Simulation summary

crystal, space group, system, method, remark, result, expt.
C6NbZr5, #12, -, HSE, -, density of states within about 0.4 eV of the Fermi level 0.159 states/eV per atom, -
Sc4Co3Ge, P4/mmm, -, GGA-PBEsol, -, density of states within about 0.4 eV of the Fermi level 0.544 states/eV per atom; spin polarisation near the Fermi level 8.20 %; largest spin moment on one atom 0.564 μB, -
ZrTi2VN4, R-3m, "S substituting for N (next to 3 Ti and 3 Zr), 1 in 16", HSE, -, density of states within about 0.4 eV of the Fermi level 0.196 states/eV per atom; spin polarisation near the Fermi level -28.11 %; net spin moment of the cell 5.022 μB; largest spin moment on one atom 1.934 μB, -
C14 Os2Yb, -, -, MS-PBEl, -, density of states within about 0.4 eV of the Fermi level 0.955 states/eV per atom, -
BGe3Nb5, #193, "substitutional antimony on the germanium site (Sb_Ge), 16.7% Sb", rev-vdW-DF2, -, density of states within about 0.4 eV of the Fermi level 0.538 states/eV per atom, -
Nb3Se2, #69, -, rev-vdW-DF2, "doubtful: the average over energy may be far from the value at the Fermi level itself, and can even change the other way", density of states within about 0.4 eV of the Fermi level 0.533 states/eV per atom, -
Hf2IrSi2, #12, "substitutional bismuth on the silicon site (Bi_Si), 1 in 12", GGA-PBEsol, -, density of states within about 0.4 eV of the Fermi level 0.366 states/eV per atom, -
ZrNi2Zn3, P6/mmm, "neutral Ni-on-Zn antisite, 36-atom cell", GGA-PBEsol, -, density of states within about 0.4 eV of the Fermi level 0.618 states/eV per atom, -
Mo2SeTe7Ti2, #156, -, HSE, -, density of states within about 0.4 eV of the Fermi level 0.134 states/eV per atom, -
CHf3N3V, #38, "neutral vanadium-on-hafnium antisite (next to 1 C and 5 N), 32-atom cell", r2SCAN+rVV10, -, density of states within about 0.4 eV of the Fermi level 0.276 states/eV per atom; spin polarisation near the Fermi level 21.74 %; net spin moment of the cell 9.403 μB; largest spin moment on one atom 1.958 μB, -
rock-salt CHf, -, "substitutional silver on the hafnium site (Ag_Hf), 1 in 16", HSE, -, density of states within about 0.4 eV of the Fermi level 0.143 states/eV per atom, -
AgAl3Ni2, #123, -, HSE, -, density of states within about 0.4 eV of the Fermi level 0.236 states/eV per atom; shear modulus (Hill average) 57.58 GPa; Young's modulus (Hill average) 151.0 GPa; elastic constant C11 208.5 GPa; elastic constant C12 103.7 GPa; elastic constant C13 113.3 GPa, -
CoFeHfSi2, #119, -, N12, -, density of states within about 0.4 eV of the Fermi level 0.543 states/eV per atom, -
Co3Lu, #12, "substitutional nickel on the cobalt site (Ni_Co) (site 2 of 3), 1 in 27", r²SCAN, -, density of states within about 0.4 eV of the Fermi level 0.828 states/eV per atom; spin polarisation near the Fermi level -56.16 %; net spin moment of the cell 36.75 μB; largest spin moment on one atom 1.834 μB, -
RuSi2V5, #115, "substitutional germanium on the silicon site (Ge_Si), 1 in 8", r2SCAN+SOC, -, density of states within about 0.4 eV of the Fermi level 0.554 states/eV per atom, -
Mg3Ru2Y4, #10, -, TM, -, density of states within about 0.4 eV of the Fermi level 0.811 states/eV per atom, -
cubic perovskite BaNbO3, -, "substitutional germanium on the niobium site (Ge_Nb), 12.5% Ge", GGA-PBEsol, -, density of states within about 0.4 eV of the Fermi level 0.271 states/eV per atom, -
Ir4Rh, #12, "substitutional platinum on the rhodium site (Pt_Rh), 1 in 6", GGA-PBEsol, -, density of states within about 0.4 eV of the Fermi level 1.002 states/eV per atom, -
Ag2Au, #71, -, GGA-PBEsol, -, density of states within about 0.4 eV of the Fermi level 0.269 states/eV per atom, -
Pd4Ti4Zn, #139, -, r²SCAN, -, density of states within about 0.4 eV of the Fermi level 0.879 states/eV per atom, -
Hf5Si4, P-31m, "neutral Si vacancy (8-fold site), 54-atom cell", WC, -, density of states within about 0.4 eV of the Fermi level 0.475 states/eV per atom, -
C3Ge4Si7, #1, "substitutional tin on the silicon site (Sn_Si) (site 6 of 7), 1 in 14", r²SCAN, -, density of states within about 0.4 eV of the Fermi level 0.059 states/eV per atom, -
C15 NbCr2, Fd-3m, "Na substituting for Nb, 1 in 8", GGA-PBEsol, -, density of states within about 0.4 eV of the Fermi level 0.878 states/eV per atom, -
CuNiSn6, #148, "substitutional palladium on the nickel site (Pd_Ni), 1 in 4", rVV10, -, density of states within about 0.4 eV of the Fermi level 0.454 states/eV per atom, -
HfTaB4, P6/mmm, -, BEEF-vdW, doubtful, density of states within about 0.4 eV of the Fermi level 0.245 states/eV per atom, -
UCu2As2, P-3m1, "neutral As-on-Cu antisite, 30-atom cell", rVV10, -, density of states within about 0.4 eV of the Fermi level 0.831 states/eV per atom; spin polarisation near the Fermi level 76.69 %; net spin moment of the cell 12.01 μB; largest spin moment on one atom 1.817 μB, -
Se3Sr4, #12, -, HSE, -, density of states within about 0.4 eV of the Fermi level 0.173 states/eV per atom, -
ScTaFe4, F-43m, -, MS-B86bl, -, density of states within about 0.4 eV of the Fermi level 0.664 states/eV per atom; spin polarisation near the Fermi level -1.81 %; largest spin moment on one atom 2.078 μB, "ScTaFe4 (alloy, P63/mmc): ordered moment = 0.38 μB (for Fe, 1.5 K, neutron powder diffraction)"
Br2Cs2I4Nb, #139, "neutral vacancy on the cesium sublattice (V_Cs), 36-atom cell", GGA-PBEsol, -, density of states within about 0.4 eV of the Fermi level 0.743 states/eV per atom, -
In2NiRh4Zn, #123, -, HSE, -, density of states within about 0.4 eV of the Fermi level 0.267 states/eV per atom; spin polarisation near the Fermi level -13.84 %; largest spin moment on one atom 1.377 μB, -
CuInSn2, #123, -, HSE, -, density of states within about 0.4 eV of the Fermi level 0.366 states/eV per atom, -
Ag4Cu, I4/mmm, "neutral Cu-on-Ag antisite (next to 8 Ag and 4 Cu), 25-atom cell", r²SCAN, -, density of states within about 0.4 eV of the Fermi level 0.255 states/eV per atom, -